Calculated properties

| Crystal | Symmetry | Case | Theory | Calculated Eg [eV] | lab value |
|---|---|---|---|---|---|
| tetragonal Ba2Zn | I4/mcm, tetragonal | - | OFR2 | 0.00 | - |
| K2NaTiOF5 | I4mm | - | r2SCANh | 5.64 | - |
| rhombohedral InB4P5 | R3m, rhombohedral | - | HSEsol | 0.00 | - |
| triclinic CsMgBeBr5 | P1, triclinic | using the CsMgBeCl5 cell parameters | HSE06 | 5.66 | - |
| cubic NbAl | Fd-3m, cubic | using the WAl cell parameters | HSE12 | 0.00 | - |
| Lu2S2Te | Immm | on the lattice of Sc2S2Te | DD-r2SCANH | 2.14 | - |
| trigonal MgCd3STe3 | P3m1, trigonal | - | TASK | 2.31 | - |
| trigonal Hf5S3Se5Te2 | P3m1, trigonal | +4.5% (0001) biaxial strain, out-of-plane dimension fixed | r2SCAN+D3(BJ) | 0.31 | - |
| rhombohedral ZnGa4P4S | R3m, rhombohedral | - | GW (G0W0@r2SCAN) | 2.34 | - |
| tetragonal Ru2Rh4In5Ga | I4mm, tetragonal | +3% strain along the [110] axis, no transverse cell relaxation | r2SCAN+rVV10 | 0.00 | - |
| Ga3AlN4 | I-42m | -4.5% uniaxial strain along [001], other dimensions held | optB86b-vdW | 2.59 | Al0.25Ga0.75N (alloy): optical gap 4.2 eV (film, nanostructure, 10 K, approximate absorption edge, waveguide layer in GaN quantum dot heterostructure, photoluminescence excitation) |
| scheelite-type yttrium vanadate | - | - | r²SCAN | 3.12 | YVO4 (zircon, I41/amd): band gap 3.8 eV (single crystal, optical absorption and reflectance) |
| monoclinic ScAlB2N4 | Pm, monoclinic | - | optB88-vdW | 2.23 | - |
| orthorhombic Nb5Cu | Cmmm, orthorhombic | - | WC | 0.00 | - |
| K2Ca2IBr5 | Amm2 | - | HSE06 | 4.65 | - |
| orthorhombic Sc2Se2Te | Immm, orthorhombic | +1.5% (100) biaxial strain, out-of-plane dimension fixed | evGW@r2SCAN | 2.32 | - |
| tetragonal Mg2Zn2SeTe3 | P-4m2, tetragonal | - | r²SCAN | 2.20 | - |
| tetragonal Cs2GeF2Cl4 | I4/mmm, tetragonal | - | TASK | 4.58 | - |
| tetragonal ScCu4ZnAl2 | P4/mmm, tetragonal | - | r2SCAN+SOC | 0.00 | - |
| tetragonal SrRhGa6 | P4/mmm, tetragonal | - | HSE06 | 0.00 | - |
| monoclinic Sc6Bi2SbS3 | C2/m, monoclinic | -0.8% uniaxial deformation along [010] | HISS | 0.00 | - |
| gamma′-gallium monoselenide | R-3m, rhombohedral | -4.5% (0001) biaxial strain, out-of-plane dimension fixed | r2SCAN+D3(BJ) | 1.68 | unstrained GaSe (P-6m2): band gap 2.03 eV (300 K, quoted from Bube 1960) |
| orthorhombic La2GaSi3 | Pmm2, orthorhombic | using the Sr2GaSi3 cell parameters | r2SCAN+SOC | 0.00 | - |
| tetragonal InGaSb2 | P-4m2, tetragonal | [110]–[001] shear strain: +1.8% | r2SCAN+D3(BJ)+SOC | 0.00 | unstrained Ga0.5In0.5Sb (alloy, F-43m): band gap 0.34 eV |
| orthorhombic Al2PAs | Pmc2_1, orthorhombic | 4 GPa | DD-RSH-CAM | 2.42 | - |
| rhombohedral NaAgF6 | R-3, rhombohedral | +1% uniaxial deformation along [1-100] | GW (G0W0@HSE06) | 6.08 | - |
| cubic MoCd4 | Im-3m, cubic | - | HISS | 0.00 | - |
| tetragonal TiNbVBi | I4/mmm, tetragonal | under biaxial strain of +1% in the (100) plane | HISS | 0.00 | - |
| Cu3TaSSe3 | R3m | - | DD-PBE0 | 2.61 | - |
| Zr2Pd | I4/mmm | on the lattice of Ti2Pd | HSE06 | 0.00 | - |
| Ba3Sr4O7 | Immm | -3.6% uniaxial strain along [001] | HSE06 | 3.83 | - |
| hexagonal WRu3 | P6_3/mmc, hexagonal | using the TaRu3 cell parameters | LDA (VWN) | 0.00 | - |